- MnAu5 (space group Pmmn, no. 59), spins alternating (010) planes: PBEsol net spin moment 0.00 μ_B/atom
- KBiSTe (space group P21/m): PBEsol volume 31.0 Å³ per atom
- Y3Ni3Zn2N2 (space group R-3m, no. 166): MS-B86bl electronic density of states near the Fermi level (within about 0.4 eV) 0.435 states/eV per atom
- Pb3WO6 (space group Fm-3m, no. 225): r2SCAN volume 15.9 Å³ per atom
- CsVN2 (space group Fd-3m, no. 227): HSE06 B0 120 GPa
- C10H8 (space group P21/c), at 1.5 GPa: MACE-MPA-0+D3(BJ) (machine-learned potential) (remark: doubtful: it relaxed to a cell whose proportions differ from the given one's by over 8%) volume 8.8 Å³ per atom; vs measured: C10H8 (P21/c) at ambient pressure: volume = 9.50 Å³/atom (80 K, diffraction)
- Nb2Au (space group I4/mcm, no. 140): LDA electronic density of states near the Fermi level (within about 0.2 eV) 0.961 states/eV per atom
- MnFe3Al2 (space group Cmmm, no. 65), at 2 GPa: vdW-DF2 computed bandgap energy 0.00 eV
- ZrIrSi (space group P-62m): HSE06 (remark: doubtful: it includes the strain energy of another functional's geometry) E_f -1.26 eV per atom
- C42H24N16Se2 (space group P-1, no. 2): HSE06+D3(BJ) E_f 0.19 eV per atom
- Zr3Ga3Al2 (space group Pmmm, no. 47), +0.75% biaxial strain in the (100) plane: PBEsol computed bandgap energy 0.00 eV
- K3AuS2 (space group R32, no. 155): r2SCAN lowest optical-branch frequency at the BZ center (negative for an imaginary mode) -31.87 cm^-1
- MgSiS3 (space group C2/c, no. 15): HSE06 (remark: doubtful: it includes the strain energy of another functional's geometry) E_f -0.99 eV per atom
- ReMoP2 (space group P63/mmc, no. 194): LDA (VWN) electronic density of states near the Fermi level (within about 0.2 eV) 0.396 states/eV per atom
- Na2TlAsO4 (space group I-42m): BLYP (remark: doubtful) directionally averaged hole effective mass (harmonic mean) 1.157 m_0
- Ba2RuZnO6 (space group I4/mmm, no. 139), on the lattice of Sr2RuZnO6: HSE06 (remark: doubtful) computed bandgap energy 0.58 eV
- ScBi3Sb2Se9 (space group P3m1, no. 156): rev-vdW-DF2 computed bandgap energy 0.22 eV
- Ca2CuFeO3Se (space group P4/nmm): HSE06 maximum site-projected spin moment 4.162 Bohr magnetons; vs measured: Ca2CuFeO3Se (P-42m): ordered moment = 4.02 μB (for Fe, 8 K, neutron powder diffraction)
- HfTa2W8 (space group C2/m, no. 12), +1.5% uniaxial strain along [001]: PET-OMat-S (machine-learned potential) energy difference ΔE with respect to the unstrained lattice 2.945 meV/atom, tension-positive uniaxial stress 3.683 GPa
- GaInO3 (space group P2/m): GAM conduction-band effective mass 0.23 m_0
- TiMoReSe6 (space group Cm, no. 8), -1.2% biaxial strain in the (010) plane: rev-vdW-DF2 electronic density of states near the Fermi level (within about 0.2 eV) 0.272 states/eV per atom, energy difference ΔE with respect to the unstrained lattice 2.258 meV/atom, average in-plane normal stress (+ tensile, − compressive) -1.401 GPa
- Ir5Ag (space group P4/mmm, no. 123), on the lattice of Ir5Cu: LDA electronic density of states near the Fermi level (within about 0.2 eV) 0.816 states/eV per atom
- CuLi8 (space group I4/mmm, no. 139): PET-OMat-S (machine-learned potential) B0 18 GPa
- C6H9N3S2 (space group P21, no. 4): r2SCAN+D3(BJ) volume 11.6 Å³ per atom
- KC2N2I (space group C2/m): PET-OMat-S+D3(BJ) (machine-learned potential) volume 24.4 Å³ per atom
- BaMgAu2Zn (space group C2): PBEsol volume 23.1 Å³ per atom
- RbTaP2O8 (space group C2/m, no. 12): HSE06 computed minimum direct energy gap 5.119 eV
- HfCuSiAs (space group P4/nmm), +2.25% shear strain between [001] and [100]: r2SCAN mean nearest-neighbor separation 2.559 angstrom, shortest center-to-vertex distance in the Cu coordination polyhedron 2.478 angstrom, maximum distance from Cu to its first-shell neighbors 2.582 angstrom
- BaTa7O9 (space group P4/mmm, no. 123): HSE06 volume 12.8 Å³ per atom
- Cd4OS3 (space group Pmn21, no. 31), +3% uniaxial strain along [100], other dimensions held: HSE06 (remark: doubtful: two programs disagree under PBEsol) energy difference ΔE with respect to the unstrained lattice 6.100 meV/atom
- La2Pt2O7 (space group Fd-3m, no. 227): r2SCAN E_f -2.13 eV per atom
- VMoSi3C5 (space group P3m1, no. 156): PBEsol electronic density of states near the Fermi level (within about 0.2 eV) 0.284 states/eV per atom